First-principles data

* InAl2N2As (space group P3m1), on the lattice of InAl2N2P: AM05 density of states within about 0.2 eV of the Fermi level 0.106 states/eV per atom
* GeO₈Si₂Ti (space group Pm): DFT (r2SCAN) volume 8.8 Å³ per atom
* FeI₄Li (space group P2/m), non-spin-polarized: MS1 (remark: doubtful: it includes the strain energy of another functional's geometry) energy relative to the ferromagnetic start 392.6 meV per Fe atom
* BaNa₂Pb₂Te₄ (space group C2/m): DFT-PBEsol volume 35.5 Å³ per atom
* Sb2TeO6 (space group Aea2): DFT-PBEsol hole mass (harmonic mean over directions) 1.094 m_e, median energy of the optical transitions 5.432 eV
* KLiMnO₂ (space group C2/m), opposite spins on successive (010) layers: TASK net magnetic moment 0.00 μB per atom
* Al₄In₂TbY (space group P4/mmm): DFT (r2SCAN) bulk modulus 72 GPa
* AlCa₈CdZn₆ (space group Cmmm): DFT-PBEsol density of states within about 0.4 eV of the Fermi level 0.647 states/eV per atom
* CdZnO2 (space group P3m1), +0.5% uniaxial strain along [1-100]: PBEsol+D3 energy relative to the unstrained cell 0.073 meV/atom, uniaxial stress, positive in tension 0.368 GPa
* Nb₃Ru₄Zn (space group R3̄m): DFT-PBEsol lowest optical phonon at the zone centre (negative if imaginary) 123.3 cm⁻¹
* TiFeNi2 (space group I4/mmm): RPA@PBEsol (remark: doubtful: it includes the strain energy of another functional's geometry) formation energy -0.28 eV per atom
* In3S4 (space group C2/m): OFR2 volume 22.7 Å³ per atom [experiment: In3S4 (Fd-3m): volume 22.02 Å³/atom (diffraction)]
* Ga₃SnSr₂Zn₄ (space group P4̄m2): TPSS (remark: doubtful: it includes the strain energy of another functional's geometry) formation energy -0.35 eV per atom
* monoclinic tetrabromomethane (space group C2/c): rev-vdW-DF2 (remark: without LO-TO splitting) highest zone-center phonon frequency 613 cm⁻¹
* bcc potassium metal: DFT (LDA) density of states within about 0.2 eV of the Fermi level 0.730 states/eV per atom, mean Fermi velocity 8.299 10⁵ m/s, shear modulus (Hill average) 2.93 GPa, Young's modulus (Hill average) 7.77 GPa, elastic constant C11 9.90 GPa, elastic constant C12 6.33 GPa [experiment: shear modulus 1.3 GPa (bcc), Young's modulus 3.53 GPa (bcc), C11 4.16 GPa (6 K), C12 3.14 GPa (bcc, single crystal, 298 K)]
* GdIn₄ (space group P2₁/m): MACE-MPA-0 (machine-learned potential) lowest optical phonon at the zone centre (negative if imaginary) 32.39 cm⁻¹
* Co₅Ta₃ (space group Cmmm): EAM (force field) (remark: doubtful: it relaxed to a cell whose proportions differ from the given one's by over 8%) lowest optical phonon at the zone centre (negative if imaginary) 96.49 cm⁻¹
* CaMn₂P₂ (space group I4/mmm), under biaxial strain of +0.5% in the (001) plane: MACE-MPA-0 (machine-learned potential) energy relative to the unstrained cell 0.520 meV/atom, mean in-plane stress, positive in tension 1.109 GPa
* tungstic oxide (WO₃) (space group P4̄2₁m): DFT-PBEsol volume 14.0 Å³ per atom [experiment: WO3 (P21/c): volume 13.24 Å³/atom (diffraction)]
* Sn₅SrTe₆ (space group C2/m): PET-OMat-S (machine-learned potential) lowest optical phonon at the zone centre (negative if imaginary) -34.63 cm⁻¹
* TaMo7 (space group P4/mmm), -2.4% uniaxial strain along [110]: EAM (force field) energy relative to the unstrained cell 9.635 meV/atom, uniaxial stress, positive in tension -8.043 GPa
* Co₃FePt (space group P2₁/m): hybrid DFT (HSE06) density of states within about 0.2 eV of the Fermi level 0.269 states/eV per atom, spin polarisation near the Fermi level -28.71 %, largest spin moment on one atom 3.421 μB
* NTa₃Zn (space group Cmcm), at p = 6 GPa: HISS density of states within about 0.2 eV of the Fermi level 0.240 states/eV per atom
* Cu₃Li₄ (space group I4/mmm): DFT-PBEsol density 3.797 g/cm³, mean distance to the nearest neighbour 2.573 Å, lattice constant a 2.606 Å, lattice constant c 28.14 Å, mean distance from the Li site to its 14 nearest neighbours 2.897 Å
* Cs₂Ge₂Se₅ (space group P2₁/c): hybrid DFT (HSE06) calculated smallest direct gap 2.946 eV
* Ag₂Al (space group Cmmm), [010] axis strained uniaxially by +1%: SevenNet-l3i5 (machine-learned potential) (remark: doubtful: it relaxed to a cell whose proportions differ from the given one's by over 8%) energy relative to the unstrained cell 0.236 meV/atom, uniaxial stress, positive in tension 0.439 GPa
* HfScZn₄ (space group P6₃mc): PET-OMAD-S (machine-learned potential) bulk modulus 98 GPa
* VMn2Ge (space group P4/mmm): TM calculated band gap 0.00 eV
* HfTiCu3 (space group P4mm): SCAN+rVV10 net magnetic moment 0.06 μB per atom
* cobalt diselenide (CoSe₂) (space group C2/m), at p = 9 GPa: HISS density of states within about 0.2 eV of the Fermi level 0.136 states/eV per atom
* AsBaMoO₆ (space group P3̄1c): PBEsol+DMFT largest lasting moment of a d shell in the paramagnet 0.785 μB, largest instantaneous moment of a d shell 1.635 μB
* H₆InLa (space group R3̄m): MACE-MPA-0 (machine-learned potential) (remark: without LO-TO splitting) highest zone-center phonon frequency 1404 cm⁻¹